First-principles data

Crystal & Space group & Case & Method & Remark & Result & lab value \\
\hline
ZnNiO$_{2}$ & P-4m2 & - & DFT (PBEsol) & not the ground state & N(E) within ~0.4 eV of E$_{F}$ 0.742 states/eV per atom; maximum local spin moment 1.068 μB & - \\
Ti$_{4}$Mn$_{2}$Si$_{2}$Ge$_{3}$ & Ibam & - & DFT (PBE) & - & lattice constant a 7.524 angstrom; lattice constant b 17.55 angstrom; cell parameter along the c axis 5.177 angstrom & - \\
Ge$_{3}$Si$_{3}$N$_{8}$ & P-6 & +1% uniaxial strain along [0001] & GLLB-SC & - & theoretical E$_{g}$ (direct) 5.075 eV & - \\
2H-vanadium diselenide & P6$_{3}$/mmc & - & r2SCAN+rVV10 & - & N(E) within ~0.2 eV of E$_{F}$ 0.123 states/eV per atom; spin polarization near E$_{F}$ -20.41 %; maximum local spin moment 1.082 μB & - \\
HZO & P-4m2 & +1.5% biaxial strain in the (001) plane, other dimensions held & DFT (PBE) & - & strain-induced change in total energy 8.952 meV per atom; average in-plane stress (tensile positive) 8.203 GPa & - \\
bismuthinite (bismuth sulfide) & Pnma & +2.4% biaxial strain in the (001) plane & HSE06 hybrid DFT & - & theoretical energy gap 2.0 eV & unstrained Bi2S3 (orthorhombic, Pnma): band gap 1.3 eV \\
Li2MgZrO4 & I-4m2 & +1.6% uniaxial strain along [001] & rigid-ion Morse (force field) & - & volume per atom 10 A^3/atom & - \\
GaKSe$_{2}$ & I-42d & +0.8% biaxial strain in the (001) plane & RPBE & - & theoretical E$_{g}$ (direct) 1.672 eV & - \\
CdGeCl$_{6}$ & - & two-dimensional crystal & DFT (PBEsol) & - & ionization potential 7.7 eV & - \\
InAuAl2P4 & Pmm2 & - & MACE-MPA-0 (machine-learned potential) & - & volume per atom 22 A^3/atom & - \\
AlIn$_{3}$P$_{2}$N$_{2}$ & Amm2 & - & PBEsol+D3 & doubtful: it includes the strain energy of another functional's geometry & formation energy per atom -0.1 eV per atom & - \\
zinc tin nitride & P-6m2 & - & PBE+D3(BJ) & - & crystallographic density D$_{x}$ 5.928 g/cm^3; avg. NN distance r$_{NN}$ 1.994 angstrom; lattice constant a 3.453 angstrom; cell parameter along the c axis 5.753 angstrom; mean distance between the tin site and the 3 closest atoms 1.994 angstrom & - \\
SbBN2 & P-6m2 & - & DFT-LDA & - & N(E) within ~0.2 eV of E$_{F}$ 0.399 states/eV per atom; Fermi velocity averaged over the Fermi surface 3.778 10⁵ m/s & - \\
MnHgTe$_{2}$ & R3m & - & PET-OMat-S (machine-learned potential) & not the ground state & elastic stiffness coefficient c$_{44}$ 11.09 GPa; ν (Hill average) 0.341; polycrystalline longitudinal sound velocity 2.884 km/s; transverse acoustic velocity v$_{T}$ in polycrystalline form 1.418 km/s; θ$_{D}$^el 146.1 K & - \\
CdPbS$_{2}$O$_{6}$ & Pm & +1.5% biaxial strain in the (001) plane & PET-OMAD-S (machine-learned potential) & - & volume per atom 14 A^3/atom & - \\
titanium dioxide(B) & C2/m & +2.4% biaxial strain in the (001) plane & DFT-LDA & doubtful & conduction-band effective mass 2.62 m0 & unstrained TiO2 (anatase, I41/amd): electron mass 1 m_e (smallest effective mass, slightly oxygen-deficient) \\
gallium nitride & - & two-dimensional crystal & DFT (PBE) & - & ionization potential 5.3 eV & - \\
HgCdSeTe & P3m1 & -1.5% uniaxial strain along [0001] & DFT (PBEsol) & - & lowest zone-centre optic mode frequency (negative when imaginary) 24.31 cm-1 & - \\
SrBaSb$_{4}$O$_{12}$ & P2/m & - & MACE-MPA-0 (machine-learned potential) & - & Hill-averaged shear modulus G$_{H}$ 44.35 GPa; Young's modulus E in the Hill approximation 113.4 GPa; ν (Hill average) 0.278; polycrystalline longitudinal sound velocity 5.220 km/s; transverse acoustic velocity v$_{T}$ in polycrystalline form 2.893 km/s; θ$_{D}$^el 382.9 K & - \\
HgTe$_{2}$I & Pmma & - & PET-MAD-S 1.6 (machine-learned potential) & - & lowest zone-centre optic mode frequency (negative when imaginary) 11.07 cm-1 & - \\
molybdenum diselenide & - & two-dimensional crystal, on the lattice of MoS2 & DFT-LDA & - & ionization potential 5.4 eV & - \\
TaGaSr$_{2}$N$_{4}$ & P4mm & - & MACE-MPA-0+D3(BJ) (machine-learned potential) & - & formation energy per atom -1.0 eV per atom & - \\
MoZrO$_{6}$ & Pmm2 & - & PET-OMAD-S (machine-learned potential) & without LO-TO splitting & maximum zone-center phonon frequency (no LO-TO splitting) 825 cm-1 & - \\
Co$_{4}$KSbO$_{7}$ & Cmc2$_{1}$ & - & r2SCAN meta-GGA & - & magnetic moment per atom 0.0 μ_B/atom & - \\